Calculated properties

| Compound | Symmetry | Case | Method | Remark | Result | expt. |
|---|---|---|---|---|---|---|
| triclinic Ca8Nb7SbO32 | #1 | - | r2SCAN meta-GGA | - | energy of formation -2.76 eV per atom | - |
| tetragonal In23NiSc8 | #123 | - | r2SCAN meta-GGA | - | calculated band gap 0.00 eV | - |
| monoclinic BaBS3 | #14 | (1 0 -2) slab | r2SCAN+rVV10 | - | ionization potential 5.91 eV | - |
| kesterite Cu2ZnGeS4 | I-4 | - | HSE06 hybrid DFT | - | calculated least direct gap 1.91 eV; calculated band gap with spin-orbit coupling 1.90 eV | band gap = 2.07 eV (300 K, optical transmission), band gap = 2.25 eV (single crystal, spectroscopic ellipsometry at room temperature) |
| orthorhombic In6Ni3La | #59 | - | r2SCAN meta-GGA | - | volume 20.1 Å³ per atom | volume = 20.12 Å³/atom (diffraction) |
| AuGa15Se40 | P1 | - | r2SCAN+rVV10 | - | calculated band gap 0.76 eV | - |
| tetragonal TlCuAs | #129 | - | r2SCAN+rVV10 | - | energy of formation -0.01 eV per atom | - |
| hexagonal V3Mg2O8 | #186 | - | r2SCAN+U | the magnetic order is undecided | largest atomic moment 0.81 μB; magnetisation 0.26 T; lead of parallel spins over the best other order 0.0 meV per magnetic atom | - |